DFT results

At the GGA-PBE level, TiNiAl2 (space group Fm-3m) shows an energy of formation of -0.32 eV per atom.

According to r2SCAN meta-GGA, W2MoSi6 (space group C2/m) (remark: without LO-TO splitting) has a top optical phonon of 454 cm⁻¹.

At the GGA-PBEsol level, ZnSnO3 (space group R32) shows a volume of 11.4 Å³ per atom.

At the DFT-LDA level, FeNiSSe (space group Pmm2) shows a density of states within about 0.4 eV of the Fermi level of 0.730 states/eV per atom and a largest spin moment on one atom of 2.261 μB.

According to PBE+D3(BJ), Hf3S4Se2 (space group Cm) (+1% biaxial strain in the (010) plane, other dimensions held) (remark: doubtful) has a mean electron mass of 0.52 electron masses.

At the GW (G₀W₀@PBE) level, plumbous bromide (space group P-3m1) shows a calculated band gap of 3.50 eV. As measured, PbBr2 (Pnma) has an optical gap of 3.97 eV (8 K, polarized reflectance).

According to BLYP, CoFe2Ni (space group P4/mmm) has a density of states within about 0.2 eV of the Fermi level of 0.980 states/eV per atom, a spin polarisation near the Fermi level of -68.47 % and a largest spin moment on one atom of 2.637 μB.

According to GGA-PBE, HfMoCo2Si2 (space group Pmn21) has a density of states within about 0.4 eV of the Fermi level of 0.629 states/eV per atom.

According to r2SCAN meta-GGA, Ca2AsCl (space group P3m1) (+3% biaxial strain in (0001), no Poisson relaxation) has a calculated smallest direct gap of 2.212 eV.

According to PBE+D3(BJ), ε-bismuth sesquioxide has a calculated smallest direct gap of 2.268 eV. Experiment gives Bi2O3 (β, tetragonal, P-421c) a band gap of 2.58 eV.

At the BLYP level, LiIrIn2 (space group Fm-3m) shows a volume of 18.5 Å³ per atom. Measurements on it find a volume of 16.88 Å³/atom (diffraction).

At the EAM (force field) level, PtAgCu2 (space group P2) shows a bulk modulus of 133 GPa.

At the rev-vdW-DF2 level, ordered GeS0.5Se0.5 (space group P21/m) (uniaxially strained by -0.75% along [010]) shows a hole mass (harmonic mean over directions) of 0.484 m_e, an energy relative to the unstrained cell of 0.237 meV/atom and a uniaxial stress, positive in tension of -0.446 GPa.

According to DFT-LDA, PbZnSeTe (space group R3m) (remark: doubtful: it includes the strain energy of another functional's geometry) has an energy of formation of -0.18 eV per atom.

According to GGA-PBE, Zr3MnNi2Si6 (space group Immm) has a volume of 14.4 Å³ per atom.

At the GGA-PBEsol level, LiHfZr2 (space group Pmm2) (at 4.5 GPa) shows a volume of 19.7 Å³ per atom.